Calculated properties

rock salt zinc selenide
functional: PET-OMat-S (machine-learned potential)
cell volume per atom: 19 Å3/atom
measured: ZnSe (F-43m): volume 22.76 Å³/atom (diffraction)

Al2GaSc3N6 (space group P-3m1, #164)
functional: vdW-DF2
cell volume per atom: 11 Å3/atom

InSbS3 (space group Cmc2_1, #36), uniaxial strain ε = -2.4% along [010]
functional: PET-OMat-S+D3(BJ) (machine-learned potential)
cell volume per atom: 23 Å3/atom

Pt5CdP (space group P4/mmm, #123)
functional: optB86b-vdW
cell volume per atom: 16 Å3/atom

SnAg5 (space group R32, #155)
functional: GGA-PBEsol
cell volume per atom: 18 Å3/atom

SnRbCsBrCl3I2 (space group C2, #5)
functional: r²SCAN
cell volume per atom: 37 Å3/atom

FePdOTe (space group P4/nmm, #129), uniaxial strain ε = -0.5% along [110]
functional: r²SCAN
remark: doubtful: it relaxed to a cell whose proportions differ from the given one's by over 8%
cell volume per atom: 17 Å3/atom

Pt3ZrS8 (space group P-3m1, #164)
functional: HSE06+D3(BJ)
cell volume per atom: 19 Å3/atom

AgBaP (space group P-6m2, #187), uniaxial strain ε = -1.5% along [0001]
functional: PET-MAD-S 1.6 (machine-learned potential)
cell volume per atom: 26 Å3/atom
measured: unstrained AgBaP (P63/mmc): volume 25.76 Å³/atom (diffraction)

Mo3TaCN3 (space group P3m1, #156)
functional: GGA-PBEsol
cell volume per atom: 12 Å3/atom

AlPtLi2 (space group F-43m, #216)
functional: GGA-PBEsol
cell volume per atom: 13 Å3/atom
measured: volume 13.47 Å³/atom (diffraction)

NiZn3Sr2Si4N2 (space group C222, #21)
functional: GGA-PBEsol
cell volume per atom: 16 Å3/atom